{"formula": "VSe", "sg": "R-3m", "experimental value": "VSe (P63/mmc): volume 16.59 Å³/atom (diffraction)", "xc": "PBE", "atomic volume [Å3/atom]": 18}
{"formula": "Ta2WTi", "sg": "C2/m, no. 12", "case": "C2/m ordering, 44% unlike pairs", "xc": "PBE", "atomic volume [Å3/atom]": 17}
{"formula": "tetragonal germanium disulfide", "sg": "I-42d, no. 122", "experimental value": "volume 22.88 Å³/atom (diffraction)", "xc": "RPBE+D3", "atomic volume [Å3/atom]": 24}
{"formula": "delafossite CoPdO2", "case": "12 GPa", "xc": "PET-OMat-S (machine-learned potential)", "atomic volume [Å3/atom]": 10}
{"formula": "Nb3VC2N2", "sg": "Cm", "case": "+2% uniaxial strain along [001]", "xc": "PBEsol", "atomic volume [Å3/atom]": 11}
{"formula": "Ti2ZrBa3O9", "sg": "Pmm2, no. 25", "xc": "PBE", "atomic volume [Å3/atom]": 14}
{"formula": "ScLa3O6", "sg": "R-3, no. 148", "xc": "PBE", "atomic volume [Å3/atom]": 17}
{"formula": "tetragonal BiOCl", "sg": "P4/nmm", "case": "+2% uniaxial strain along [001]", "experimental value": "unstrained BiOCl (P4/nmm): volume 18.49 Å³/atom (293 K, diffraction)", "xc": "r2SCAN+D4", "atomic volume [Å3/atom]": 19}
{"formula": "Au2Cs2Br3Cl3", "sg": "Fmm2, no. 42", "xc": "PBE", "atomic volume [Å3/atom]": 35}
{"formula": "CoPtFe", "sg": "P3m1", "xc": "EAM (force field)", "atomic volume [Å3/atom]": 12}
{"formula": "Zn2RbBO3H2", "sg": "R32, no. 155", "xc": "PBE", "atomic volume [Å3/atom]": 16}
{"formula": "NdBa2SbO6", "sg": "R-3, no. 148", "case": "uniaxial strain ∥ [0001]: -2.4%", "experimental value": "unstrained NdBa2SbO6 (Fm-3m): volume 15.59 Å³/atom (diffraction)", "xc": "PBEsol", "atomic volume [Å3/atom]": 15}
{"formula": "C14 Laves phase Fe2Nb", "sg": "P6_3/mmc, no. 194", "case": "spin-polarized, FM", "xc": "r2SCAN", "remark": "doubtful", "atomic volume [Å3/atom]": 14}
{"formula": "CdZnNI", "sg": "R3m", "xc": "SevenNet-0 (machine-learned potential)", "atomic volume [Å3/atom]": 21}
{"formula": "In3P2As", "sg": "P3m1, no. 156", "case": "-0.5% isotropic strain within the (0001) plane", "xc": "SevenNet-l3i5 (machine-learned potential)", "atomic volume [Å3/atom]": 27}
{"formula": "Ga6AlP2As5", "sg": "R3m", "case": "-2% uniaxial strain along [0001]", "xc": "r2SCAN", "atomic volume [Å3/atom]": 22}